DFT results

* epsilon-TeI4: r2SCAN+rVV10 unit cell dimension a 16.895 Å, lattice constant c 11.790 Å; vs expt.: a = 16.12, c = 11.2 Å (tetragonal, X-ray diffraction)
* B2 ScRu [Pm-3m, No. 221]: RPBE unit cell dimension a 3.238 Å; vs expt.: a = 3.203 Å (CsCl type)
* CeMoO4Cl [Pc, No. 7]: r2SCANh unit cell dimension a 9.555 Å, b-axis lattice constant 5.822 Å, lattice constant c 7.916 Å, β angle 90.02 °
* Al2W3O12 [Pbcn]: rev-vdW-DF2 unit cell dimension a 12.637 Å, b-axis lattice constant 9.122 Å, lattice constant c 9.202 Å
* ferberite (FeWO4): HSEsol unit cell dimension a 4.692 Å, b-axis lattice constant 5.672 Å, lattice constant c 4.912 Å, β angle 89.60 °; vs expt.: a = 4.742, b = 5.716, c = 4.971 Å (single crystal, 300 K, single-crystal XRD, on the paper's own axes)
* tetragonal Mn2B: revTPSS unit cell dimension a 5.033 Å, lattice constant c 4.134 Å; vs expt.: a = 5.149, c = 4.209 Å (tetragonal)
* β-pyrochlore RbOs2O6: BEEF-vdW unit cell dimension a 10.244 Å; vs expt.: a = 10.12 Å (beta-pyrochlore)
* FeB-type HfSi [Pnma]: vdW-DF-cx unit cell dimension a 6.849 Å, b-axis lattice constant 3.766 Å, lattice constant c 5.217 Å; vs expt.: a = 6.889, b = 3.772, c = 5.223 Å (diffraction, on the paper's own axes)
* L21 Ru2MnGe: HSE06 unit cell dimension a 5.977 Å; vs expt.: a = 5.985 Å (powder)
* AgPd(IO3)3 [P-1, No. 2]: B3LYP (remark: it relaxed far from the starting structure) unit cell dimension a 7.710 Å, b-axis lattice constant 8.814 Å, lattice constant c 8.437 Å, unit cell angle ∠(b, c) 65.02 °, β angle 80.63 °, γ 87.03 °
* SbSBr [Pnma, No. 62]: r2SCAN+rVV10 unit cell dimension a 8.332 Å, b-axis lattice constant 3.948 Å, lattice constant c 9.774 Å; vs expt.: a = 8.2, b = 3.95, c = 9.7 Å (diffraction, on the paper's own axes)
* TiCl4 [P2_1/c, No. 14]: PBE+D3 unit cell dimension a 9.679 Å, b-axis lattice constant 6.490 Å, lattice constant c 9.685 Å, β angle 102.03 °
* Li2In2SiS6 [Cc]: HSE06 unit cell dimension a 12.184 Å, b-axis lattice constant 7.102 Å, lattice constant c 12.161 Å, β angle 109.99 °; vs expt.: a = 12.074, b = 7.022, c = 12.08 Å (single crystal, 296 K, single-crystal diffraction, on the paper's own axes)
* Cs2AgVS4 [Fddd]: r²SCAN unit cell dimension a 5.847 Å, b-axis lattice constant 14.142 Å, lattice constant c 24.488 Å; vs expt.: a = 5.846, b = 13.943, c = 24.241 Å (diffraction, on the paper's own axes)
* chalcopyrite CuGaSe2: PBEsol unit cell dimension a 5.570 Å, lattice constant c 11.073 Å; vs expt.: a = 5.607, c = 10.99 Å (chalcopyrite)
* YCu [Pm-3m, No. 221]: HSE06 unit cell dimension a 3.493 Å; vs expt.: a = 3.476 Å (CsCl type, 298 K)